Simulation summary

HSEsol gives intermetallic SrPdZn$_{2}$In (space group Imm2, #44) a cell volume per atom of 21 A^3/atom.

GGA-PBEsol gives WC-type molybdenum monophosphide ((0001) in-plane biaxial strain of +1%) a calculated band gap of 0.0 eV. When unstrained MoP (P-6m2) is measured, the band gap is 0 eV (a metal, no gap).